Simulation summary

Within DFT (r2SCAN), hexagonal Ti$_{4}$C$_{2}$AsP (P$\bar{6}$m2, hexagonal) is found to have a volume of 12.9 Å³ per atom.
Within r2SCAN+rVV10, orthorhombic K$_{2}$CuNbS$_{4}$ (potassium copper niobium sulfide) (Fddd, orthorhombic) is found to have a volume of 25.5 Å³ per atom. In the lab, it shows a volume of 26.50 Å³/atom (diffraction).
Within DFT (r2SCAN), hexagonal LaPdAu$_{4}$ intermetallic (P$\bar{6}$m2, hexagonal) is found to have a volume of 20.5 Å³ per atom.
tetragonal NH$_{4}$I (P4/nmm, tetragonal) was studied in r2SCAN+rVV10, where its volume equals 13.2 Å³ per atom.
orthorhombic ScMn$_{2}$CP (Cmcm, orthorhombic) was studied in DFT (r2SCAN), where its volume equals 12.6 Å³ per atom.
trigonal BiSb$_{2}$Te$_{3}$ (P$\bar{3}$m1, trigonal) was studied in r2SCAN+rVV10, where its volume equals 33.3 Å³ per atom.
orthorhombic La$_{2}$AgMnSe$_{5}$ (lanthanum silver manganese selenide) (Cmcm, orthorhombic) was studied in DFT (r2SCAN), where its volume equals 24.3 Å³ per atom.
CsUIrO6 (Imma) was studied in DFT (r2SCAN), where its volume equals 16.8 Å³ per atom.
Ba3Sr4Au4 (Immm) was studied in DFT (r2SCAN), where its volume equals 36.6 Å³ per atom.
Within DFT (r2SCAN), monoclinic LiInMo$_{2}$O$_{8}$ (lithium indium molybdenum oxide) (P2$_{1}$/c, monoclinic) is found to have a volume of 14.9 Å³ per atom. As measured, it has a volume of 14.73 Å³/atom (diffraction).
Within r2SCAN+rVV10, rhombohedral Th$_{2}$IrBr$_{2}$ (thorium iridium bromide) (R$\bar{3}$m, rhombohedral) is found to have a volume of 30.4 Å³ per atom.
Within r2SCAN+rVV10, C29H28O4 (I-4) is found to have a volume of 9.9 Å³ per atom.
Within r2SCAN+rVV10, triclinic C$_{7}$H$_{14}$NNaO$_{9}$P$_{2}$ (P$\bar{1}$, triclinic) is found to have a volume of 9.1 Å³ per atom.
Within DFT (r2SCAN), tetragonal Gd$_{2}$GeMoO$_{8}$ (I$\bar{4}$, tetragonal) is found to have a volume of 12.3 Å³ per atom.
monoclinic Mg$_{7}$In$_{3}$ intermetallic (C2/m, monoclinic) was studied in DFT (r2SCAN), where its volume equals 22.4 Å³ per atom.
Within r2SCAN+rVV10, GaPCl (R-3m) is found to have a volume of 23.6 Å³ per atom.
Within DFT (r2SCAN), NaNbON (Pbcm) is found to have a volume of 13.6 Å³ per atom.
monoclinic C$_{10}$H$_{24}$N$_{2}$NiO$_{6}$ (C2, monoclinic) was studied in r2SCAN+rVV10, where its volume equals 8.5 Å³ per atom. In the lab, C10H24N2NiO6 (C2) shows a volume of 8.98 Å³/atom (293 K, diffraction).
monoclinic Y$_{4}$GaSn intermetallic (C2/c, monoclinic) was studied in DFT (r2SCAN), where its volume equals 28.6 Å³ per atom.
Within DFT (r2SCAN), hexagonal YGaSi (yttrium gallium silicide) (P6$_{3}$/mmc, hexagonal) is found to have a volume of 19.6 Å³ per atom.
trigonal CsKThF$_{6}$ (cesium potassium thorium fluoride) (P$\bar{3}$1c, trigonal) was studied in DFT (r2SCAN), where its volume equals 25.2 Å³ per atom.
triclinic Ca$_{13}$Zn$_{2}$ intermetallic (P$\bar{1}$, triclinic) was studied in DFT (r2SCAN), where its volume equals 38.5 Å³ per atom.
Within DFT (r2SCAN), Ca2AgN (R3m, #160) is found to have a volume of 20.5 Å³ per atom.
Within DFT (r2SCAN), monoclinic BaTm$_{6}$Ge$_{7}$O$_{24}$ (P2$_{1}$/m, monoclinic) is found to have a volume of 13.8 Å³ per atom. In the lab, BaTm6Ge7O24 (P21/m) shows a volume of 13.91 Å³/atom (298 K, diffraction).